[r2SCAN+SOC] rock-salt InP, Ag dopant on an In site, 3.7% Ag substitution (remark: doubtful): density of states N(E) averaged over approximately E_F ± 0.4 eV = 0.387 states/eV per atom
[r²SCAN] tetragonal Ba₂Rh (101) surface (P4₂/mnm), thickness t = 7.7 Å: density of states N(E) averaged over approximately E_F ± 0.2 eV = 0.896 states/eV per atom
[OFR2] Ba2ScPd4Sb3 (C222), La substituting for Ba, 1 in 6 (remark: doubtful: it includes the strain energy of another functional's geometry): energy of substitution = -0.5 eV
[r²SCAN] orthorhombic InSn₂Br₅ (Fmmm), Zn dopant on an In site, on 1 of 4 sublattice sites: largest local spin magnetic moment μ_spin = 0.414 Bohr magnetons
[HISS] tetragonal LiBaBi (100) surface (P4/nmm), thickness t = 12.4 Å: IP = 3.2 eV
[r²SCAN] orthorhombic SrCuO₂ (100) surface (Cmcm), thickness t = 8.9 Å: surface energy γ = 1.1 J/m^2
[MACE-MPA-0 (machine-learned potential)] tetragonal La₂Ni₄AuSb₃ (P4̄m2), neutral Sb self-interstitial, 30-atom supercell, referenced to the pure elements: E_form = 1.6 eV
[mBEEF] cubic Te (001) surface (Pm3̄m), thickness t = 13.0 Å (remark: doubtful): WF = 5.0 eV [measured: Te (P3121): work function 4.8 eV (photoelectric)]
[r²SCAN] orthorhombic Cu₂InAlO₄ (Pmma), Pb dopant on a Cu site (site 1 of 2), on 1 of 8 sublattice sites: lattice parameter a = 11.69 Å, unit cell dimension b = 3.040 Å, lattice constant c = 5.412 Å, average nearest-neighbor distance at the 2-coordinate dopant site = 2.257 Å, atomic volume change ΔΩ/Ω_0 = 1.965 %
[GGA-PBEsol] trigonal Ag₇Cu₂ (P3̄m1): density of states N(E) averaged over approximately E_F ± 0.2 eV = 0.272 states/eV per atom
[HSE] rhombohedral AgSnCl₃ (R3̄): lattice parameter a = 7.347 Å, lattice constant c = 18.33 Å, crystal density = 3.871 g/cm3, average distance from each atom to its closest neighbor = 2.673 Å, shortest nearest-neighbor distance = 2.664 Å
[GGA-PBEsol] paratellurite (TeO₂), vanadium dopant on a Te site, on 1 of 8 sublattice sites: cell spin magnetic moment = 1 Bohr magnetons, largest local spin magnetic moment μ_spin = 0.680 Bohr magnetons
[HSE] monoclinic Cs₂Zn₂STe₂ (110) surface (C2/m), thickness t = 4.1 Å: calculated band gap = 3.3 eV
[HSE] CuNi3O4 (Fmmm): density of states N(E) averaged over approximately E_F ± 0.4 eV = 0.249 states/eV per atom, excess enthalpy over a mechanical mixture of P42/mmc CuO and P42/mmc NiO = 26.06 meV per atom
[r2SCAN+SOC] G-phase MnAl₁₂: density of states N(E) averaged over approximately E_F ± 0.4 eV = 0.284 states/eV per atom
[HSE] WAlO4 (C2/m): lattice parameter a = 9.097 Å, unit cell dimension b = 5.707 Å, lattice constant c = 4.553 Å [measured: a = 9.069, b = 5.705, c = 4.541 Å (X-ray diffraction, on the paper's own axes)]
[v2-sregTM] trigonal Y₃CuAl₃Si₂ (P31m), Sn dopant on an Al site, on 1 of 9 sublattice sites: density of states N(E) averaged over approximately E_F ± 0.4 eV = 0.387 states/eV per atom
[r²SCAN] monoclinic UFe₈Al₄ (C2/m), neutral Fe monovacancy (site 1 of 2), 26-atom supercell, referenced to the pure elements (remark: doubtful: it includes the strain energy of another functional's geometry): E_form = 2.0 eV
[r²SCAN] tetragonal Fe₂Co₃Pt (P4/mmm), neutral Co monovacancy (14-fold site), 24-atom supercell: density of states N(E) averaged over approximately E_F ± 0.4 eV = 0.527 states/eV per atom, spin polarisation near the Fermi level = -53.25 %, cell spin magnetic moment = 45.45 Bohr magnetons, largest local spin magnetic moment μ_spin = 3.062 Bohr magnetons
[CHGNet 0.3.0 (machine-learned potential)] trigonal Mn₂Ga₂Si (0001) surface (P3̄m1), thickness t = 5.0 Å: surface energy γ = 0.6 J/m^2
[r²SCAN] monoclinic Zn₃BPO₇ (Cm), Fe dopant on a Zn site (site 1 of 3), on 1 of 12 sublattice sites (remark: doubtful: two programs disagree under PBEsol): calculated maximum bandgap in the neighbourhood of the Fermi energy = 1.567 eV
[GGA-PBEsol] tetragonal Ti₄ZnAl₁₁ (P4mm), vanadium dopant on a Ti site (site 1 of 4), 25% V substitution: density of states N(E) averaged over approximately E_F ± 0.4 eV = 0.409 states/eV per atom
[GGA-PBEsol] Au7Bi (Fm-3m), Sb substituting for Bi, 1 in 4: density of states N(E) averaged over approximately E_F ± 0.4 eV = 0.337 states/eV per atom
[HSE] Ti2PtAl3 (Cmmm) (remark: doubtful: it includes the strain energy of another functional's geometry): formation energy = -0.8 eV/atom